rock-salt rubidium fluoride (Fm-3m, cubic); optB86b-vdW; B0: 30 GPa [experimental value: bulk modulus 26.2 GPa (NaCl structure, 298 K, adiabatic)]
CsCl-type MgAg; revPBE+D3; lattice parameter a: 3.241 Å [experimental value: a = 3.305 Å (CsCl type (B2))]
CsCl-type TiCo; vdW-DF2; lattice parameter a: 3.038 Å [experimental value: a = 2.996 Å (CsCl type (B2))]
TlAgSe2 (P-31m); PBE+D3; formation energy from the elements: 0.1 eV/atom
RbTiO(PO4) (Pna21); HSE06; elastic stiffness c33: 164 GPa; elastic stiffness c44: 56.9 GPa; elastic stiffness c66: 48.3 GPa
rock-salt lithium chloride (Fm-3m, cubic); PBE; formation energy from the elements: -1.9 eV/atom [experimental value: formation enthalpy -408.8 kJ/mol, or -2.118 eV/atom (cubic, 298 K)]
Li4GeS4 (lithium thiogermanate) (Pnma, orthorhombic); PBE; formation energy from the elements: -1.1 eV/atom
Pd2Ga (Pnma); RPBE; V/N: 15 Å3/atom [experimental value: volume 14.43 Å³/atom (295 K, diffraction)]
berndtite (tin disulfide) (P-3m1, trigonal); vdW-DF3-opt2, Reuss's bound, as under hydrostatic pressure; B0: 27 GPa [experimental value: bulk modulus 27.9 GPa]
BaV2O6·H2O (P2_12_12_1, orthorhombic); PBE; theoretical VBM–CBM gap: 3.1 eV
CsCl-type cobalt aluminide; AM05; net magnetic moment μ: 0.0 μ_B/atom
TbMnO3 (terbium manganite) (Pnma, orthorhombic); SCAN; formation energy from the elements: -3.1 eV/atom